With HSE06, we obtain for Ta4Ge3Sn (Pm, monoclinic) a volume of 19.0 Å³ per atom. Calculations on Sc2Te2Se (Cc, monoclinic) with AM05 yield a volume of 27.7 Å³ per atom. Calculations on TaTiNi2Ge4 (P4mm) (at 10 GPa) with r2SCAN yield a volume of 13.8 Å³ per atom. In experiments on unstrained MgSiP2 (I-42d), the volume is 20.65 Å³/atom (diffraction). Calculations on chalcopyrite magnesium silicon diphosphide (I-42d, tetragonal) (-0.75% uniaxial strain along [001]) with PET-MAD-S 1.6 (machine-learned potential) yield a volume of 20.9 Å³ per atom. With PET-OMat-S+D3(BJ) (machine-learned potential), we obtain for Si3GeTe4I4 (P1, triclinic) (-2.25% biaxial strain in the (010) plane) a volume of 33.6 Å³ per atom. With HSE06+D3, we obtain for H5NCl2 (Imm2, orthorhombic) a volume of 13.9 Å³ per atom. With PBEsol, we obtain for Ti4GeC2S (P-6m2) a volume of 12.6 Å³ per atom. With PET-OMat-S (machine-learned potential), we obtain for Si4GeC3 (P-43m, cubic) a volume of 12.9 Å³ per atom. With PBEsol, we obtain for In6PAs4Sb (P3m1, trigonal) a volume of 28.7 Å³ per atom. Calculations on CaAuAs (P63mc) with BEEF-vdW yield a volume of 23.6 Å³ per atom. Calculations on IrPt5Ni3 (P31m, trigonal) with r²SCAN+rVV10 yield a volume of 13.8 Å³ per atom. With HSE06, we obtain for La2AsTe (R-3m, rhombohedral) (-1% biaxial strain in the (11-20) plane) a volume of 31.1 Å³ per atom. Calculations on Cs5RbCl2Br4 (C2/m) with HSE06 yield a volume of 46.6 Å³ per atom. Calculations on BaMgAuAg (R3m) with PBEsol yield a volume of 26.6 Å³ per atom. In experiments on unstrained NiSi2 (Fm-3m), the volume is 13.17 Å³/atom (diffraction). With HSE12s, we obtain for NiSi2 (Fm-3m) (+3.6% biaxial strain in the (111) plane) a volume of 13.5 Å³ per atom. With PET-MAD-S 1.6 (machine-learned potential), we obtain for Cu3Ag (I4/mmm, tetragonal) a volume of 13.0 Å³ per atom. Calculations on Ba3P2O2Te6 (P-3m1, trigonal) with MACE-MPA-0+D3(BJ) (machine-learned potential) yield a volume of 32.8 Å³ per atom. With LDA, we obtain for VTaGe4 (C2/m, monoclinic) (at 5 GPa) a volume of 14.5 Å³ per atom. With optB88-vdW, we obtain for Mg4SnS5 (Immm) a volume of 19.8 Å³ per atom. Measurements on InBi (P4/nmm) find a volume of 29.88 Å³/atom (diffraction). Calculations on indium monobismuthide (P4/nmm, tetragonal) with PBEsol yield a volume of 29.2 Å³ per atom. With BEEF-vdW, we obtain for SrHgSi (P63/mmc, hexagonal) a volume of 27.3 Å³ per atom. In the lab, unstrained GeO2 (P42/mnm) shows a volume of 9.22 Å³/atom (diffraction). With rigid-ion Morse (force field), we obtain for rutile germanium oxide (P42/mnm, tetragonal) (-0.8% uniaxial strain along [001]) a volume of 9.4 Å³ per atom. With PBEsol, we obtain for CoNi2 (I4/mmm, tetragonal) (-0.5% biaxial strain in the (001) plane) a volume of 10.3 Å³ per atom. Calculations on Lu2TiNbGe2 (P-4m2) with HSE06 yield a volume of 20.1 Å³ per atom.